According to r2SCAN meta-GGA, orthorhombic zirconium molybdenum titanium silicide Zr₃MoTi₄Si₈ (space group Pmm2) has a theoretical band gap of 0.00 eV.

According to DFT-LDA, tetragonal tin zinc oxide SnZnO₂ (space group P4mm) has a theoretical band gap of 1.42 eV.

At the HSE06@PBE level, GaAlAs2 (space group P-4m2) (on the lattice of GaAlP2) shows a theoretical band gap of 1.92 eV.

According to DFT-LDA, cubic Na₃AsSe₃ (space group P2₁3) (using the Na₃SbSe₃ cell parameters) has a theoretical band gap of 1.92 eV.

At the PBEsol+SOC level, tetragonal Li₄SrSe₂Cl₂ (space group P4/mmm) shows a theoretical band gap of 2.83 eV.

According to r2SCAN+rVV10, orthorhombic zirconium tungsten tantalum silicide ZrW₂TaSi₈ (space group C222) has a theoretical band gap of 0.00 eV.

At the DFT (PBE) level, tetragonal hafnium germanate (space group I4₁/a) shows a theoretical band gap of 3.99 eV.

At the r2SCAN meta-GGA level, tetrataenite (FeNi) (biaxial ε_∥ = +1%, (001) plane) shows a theoretical band gap of 0.00 eV.

According to DFT (PBE), Cs5Cl3Br2 (space group Immm) has a theoretical band gap of 4.56 eV.

At the DFT (PBE) level, rhombohedral iron palladium (space group R3̄m) shows a theoretical band gap of 0.00 eV.

In experiments on unstrained SnSe (phase not stated), the band gap is 0.9 eV (indirect, bulk). At the HSE06@PBE level, beta-tin(II) selenide (space group Cmcm) (-1% strain applied along the [100] axis) (remark: doubtful: the k-points may have missed a band edge, or a crossing of bands) shows a theoretical band gap of 0.61 eV.

At the DFT (PBE) level, Ga8P7As (space group R3) shows a theoretical band gap of 0.18 eV.

Experiment gives PbTe (cubic, Fm-3m) a band gap of 0.31 eV (298 K). According to WC, B2 lead(II) telluride has a theoretical band gap of 0.00 eV.

According to PBE+D3(BJ), rhombohedral octalithium plumbate (space group R3̄) (biaxial ε_∥ = -3%, (112̄0) plane) has a theoretical band gap of 2.73 eV.

According to r2SCAN meta-GGA, monoclinic In₄Al₂As₃Sb₃ (space group Cm) (using the In₄Al₂P₃Sb₃ cell parameters) has a theoretical band gap of 0.39 eV.

At the rev-vdW-DF2 level, hexagonal GaB₅N₃P₃ (space group P6̄m2) shows a theoretical band gap of 0.63 eV.

Experiment gives Ba2ZrTiO6 (alloy, Pm-3m) at ambient pressure a band gap of 3.3 eV (diffuse reflectance). At the r2SCAN0 level, Ba2ZrTiO6 (space group Fm-3m) (at 5 GPa) shows a theoretical band gap of 4.96 eV.

At the PBE+D3 level, tetragonal Cs₂SrGeI₆ (space group P4/mmm) (P = 1.5 GPa) shows a theoretical band gap of 1.01 eV.

According to r2SCAN meta-GGA, InCu7O4 (space group C2/m) has a theoretical band gap of 0.53 eV.

At the HSE06@PBE level, Li2NbBiO6 (space group R-3) (+2.4% biaxial strain in the (0001) plane, other dimensions held) shows a theoretical band gap of 2.69 eV.

At the DFT (PBE) level, tetragonal indium gallium scandium nitride In₂GaScN₄ (space group I4̄) (biaxial ε_∥ = +1.6%, (100) plane) shows a theoretical band gap of 1.63 eV.

According to MS2, In2VPO8 (space group Amm2) (+2.4% biaxial strain in the (001) plane) has a theoretical band gap of 3.07 eV.

According to DFT (PBEsol), tetragonal platinum copper telluride PtCuTe₂ (space group P4/mmm) has a theoretical band gap of 0.00 eV.

At the DFT-LDA level, tetragonal Zr₂CN (space group P4/mmm) (+3% strain applied along the [001] axis) shows a theoretical band gap of 0.00 eV.

At the HSE06@PBE level, ZnSO4 (space group Pnma) shows a theoretical band gap of 6.14 eV.

Experimentally, unstrained RuSi0.5Ge0.5 (alloy, P213) has a band gap of 0.2 eV (electrical transport). According to mBJ, monoclinic Ru₂GeSi (space group P2₁) (-0.8% strain applied along the [010] axis) has a theoretical band gap of 0.17 eV.

At the PBE0@PBE level, Na2SnMoO6 (space group R-3) shows a theoretical band gap of 4.90 eV.

Experimentally, MgCr2O4 (Fd-3m) has an optical gap of 1.95 eV (nanostructure, diffuse reflectance). According to HSE06 hybrid DFT, MgCr2O4 (space group Fd-3m) (at 5 GPa) has a theoretical band gap of 4.26 eV.

According to PBE0@PBE, trigonal In₃GaSe₂S₂ (space group P3m1) (biaxial ε_∥ = +3%, (0001) plane) has a theoretical band gap of 0.65 eV.

According to DFT (PBE), hexagonal VWS₂Se₂ (space group P6̄m2) (using the TaWS₂Se₂ cell parameters) has a theoretical band gap of 0.00 eV.

According to PBE0@PBE, monoclinic magnesium zinc oxide Mg₃ZnO₄ (space group C2/m) (biaxial ε_∥ = +1.5%, (001) plane) has a theoretical band gap of 5.37 eV.

At the DFT (PBE) level, hexagonal-diamond germanium (space group P6₃/mmc) (2H diamond input geometry) shows a theoretical band gap of 0.00 eV.